Simulation summary

DFT-PBEsol run on Al2CdO4 in #227, using the ZnAl2O4 cell parameters finished: bulk modulus K = 289 GPa
r2SCAN+rVV10 run on antifluorite Rb2S in #225, at 6 GPa (remark: doubtful) finished: harmonic mean of the directional hole effective masses = 2.017 m_0
DFT-PBE run on theta-TaN finished: V/N = 10.8 Å^3/atom; vs expt.: volume = 10.78 Å³/atom (diffraction)
PET-OMat-S (machine-learned potential) run on Al2Ta3Ti3 in #155 finished: c44 = 60.33 GPa, Poisson's ratio ν_H in the Hill approximation = 0.354, polycrystalline longitudinal sound velocity = 4.702 km s⁻¹, v_t (polycrystal) = 2.234 km s⁻¹, θ_D from the mean sound velocity = 290.2 K
DFT-PBE run on Al3NiPtRh in #99 finished: electronic density of states near the Fermi level (within about 0.2 eV) = 0.382 states/eV per atom
DFT-PBEsol run on ZrNb2C3 in #164 finished: electronic density of states near the Fermi level (within about 0.2 eV) = 0.307 states/eV per atom, isotropically averaged Drude plasma energy = 5.614 eV, ab-plane unscreened plasma frequency = 5.684 eV, ω_p ∥ c = 5.471 eV, product of resistivity and electron mean free path, averaged over directions = 10.67 10⁻¹⁶ Ω m², resistivity–mean free path product in the basal plane = 10.40 10⁻¹⁶ Ω m²
PBEsol+SOC run on L21 SnNi2Hf finished: electronic density of states near the Fermi level (within about 0.2 eV) = 0.543 states/eV per atom, ⟨v_F⟩ = 3.934 10⁵ m/s
DFT-PBEsol run on α-WB in #141 finished: lattice parameter a = 3.122 Å, c-axis length = 16.87 Å, ρ_calc = 15.72 g cm⁻³, average nearest-neighbor distance ⟨d_NN⟩ = 2.098 Å; vs expt.: a = 3.115, c = 16.92 Å (α-MoB type, tetragonal), density = 16 g/cm³ (α, tetragonal, theoretical density)